First-principles data

| compound | symmetry | case | method | remark | result | experimental value |
|---|---|---|---|---|---|---|
| 3R-MoS2 | R3m | - | MACE-MPA-0+D3(BJ) (machine-learned potential) | without LO-TO splitting | maximum zone-center phonon frequency (no LO-TO splitting) 488 cm⁻¹ | MoS2 (P63/mmc): highest zone-centre phonon = 470 cm⁻¹ (300 K, infrared reflectivity) |
| Ge3Si | No. 12 | +3% [001] uniaxial strain | DFT-LDA | without LO-TO splitting | maximum zone-center phonon frequency (no LO-TO splitting) 457 cm⁻¹ | - |
| In2N5Sc3 | No. 166 | - | DFT (PBEsol) | - | length of lattice vector a 3.222 Å; unit cell dimension c 39.18 Å; theoretical density 6.147 g/cm³; mean nearest-neighbor separation 2.262 Å; shortest In–neighbor distance in the first coordination shell 2.305 Å; distance from indium to the furthest atom in its first coordination sphere 2.308 Å | - |
| wurtzite chromium(II) selenide | - | - | HSE06 hybrid DFT | - | maximum site-projected spin moment 3.945 μ_B | CrSe (phase not stated): ordered moment = 2.9 μB (for Cr, in the basal plane, only the component perpendicular to c; non-collinear umbrella structure, total moment is larger, neutron diffraction) |
| LaYAl2O6 | I-42m | - | DFT (PBEsol) | - | min. optical phonon freq. at Γ (imag. as negative) -123.9 cm⁻¹ | - |
| BaGeK2O4 | No. 82 | at a pressure of 12 GPa | HSE06@PBE | - | calculated electronic band gap 5.3 eV | - |
| Mg4SeTe3 | No. 156 | (0001) in-plane biaxial strain of -0.5% | PET-MAD-S 1.6 (machine-learned potential) | - | strain energy per atom 0.311 meV/atom; average of the two in-plane principal stresses (tension taken as positive) -0.319 GPa | - |
| Cd5ZnO6 | Cm | - | r2SCAN meta-GGA | doubtful: it includes the strain energy of another functional's geometry | ΔEf -1.2 eV per atom | - |
| ilmenite CdTiO3 | R-3 | -2% biaxial strain in the (0001) plane | DFT (PBEsol) | - | relative change in the (0001) interplanar spacing 2.100 % | - |
| CdCl2-type NiI2 | R-3m | - | r²SCAN+rVV10 | - | maximum site-projected spin moment 1.352 μ_B | ordered moment = 1.6 μB (for Ni, 4.2 K, neutron diffraction) |
| Fe2CoNi5 | Pmmm | -0.8% biaxial strain in the (100) plane | SevenNet-0 (machine-learned potential) | - | strain energy per atom 0.730 meV/atom; average of the two in-plane principal stresses (tension taken as positive) -1.272 GPa | - |
| MoS4Te4W3 | No. 156 | (0001) in-plane biaxial strain of +1% | rev-vdW-DF2 | - | strain energy per atom 2.483 meV/atom; average of the two in-plane principal stresses (tension taken as positive) 1.952 GPa | - |
| O4SiSn | No. 150 | - | r2SCAN meta-GGA | - | ΔEf -2.2 eV per atom | - |
| Ge3SeSn2Te4 | No. 8 | - | DFT (PBEsol) | - | length of lattice vector a 22.25 Å; unit-cell edge length b 4.226 Å; unit cell dimension c 6.103 Å; theoretical density 6.282 g/cm³; mean nearest-neighbor separation 2.814 Å; angle β between the conventional lattice vectors a and c 105.7 deg | - |
| Mo3ReS4Se4 | No. 156 | - | r2SCAN meta-GGA | doubtful: it includes the strain energy of another functional's geometry | ΔEf -0.7 eV per atom | - |
| SiGe | Ama2 | +1.6% uniaxial strain along [100], other dimensions held | GFN1-xTB (tight binding) | - | min. optical phonon freq. at Γ (imag. as negative) 61.23 cm⁻¹ | - |
| BrCu2I | No. 160 | - | r²SCAN+rVV10 | - | calculated minimum vertical band gap 1.014 eV | - |
| t-hafnium oxide | - | (001) in-plane biaxial strain of -1.2% | DFT (PBE) | - | calculated minimum vertical band gap 4.678 eV | unstrained HfO2 (phase not stated): smallest direct gap = 5.9 eV |
| AsIn5P4 | No. 160 | (0001) in-plane biaxial strain of +1.5% | PBE+D3 | - | strain energy per atom 4.569 meV/atom; average of the two in-plane principal stresses (tension taken as positive) 1.784 GPa | - |
| ZrTi3O8 | C222 | - | WC | doubtful: it includes the strain energy of another functional's geometry | ΔEf -3.2 eV per atom | - |
| rubidium hexafluoromanganate(IV) | No. 225 | (111) in-plane biaxial strain of -1.6% | DFT (PBEsol) | - | maximum site-projected spin moment 2.690 μ_B; strain energy per atom 1.497 meV/atom; average of the two in-plane principal stresses (tension taken as positive) -0.592 GPa | - |
| titanium monosilicide | No. 216 | - | PET-MAD-S 1.6 (machine-learned potential) | - | energy per atom referenced to the Pnma structure 1484 meV/atom | - |
| AlGa7N8 | No. 8 | -1.5% [010] uniaxial strain | DFT (PBE) | - | me* 0.18 m_0 | - |
| TaNbC2 | R-3m | - | PET-OMAD-S (machine-learned potential) | - | cell volume per atom 11 Å³/atom | - |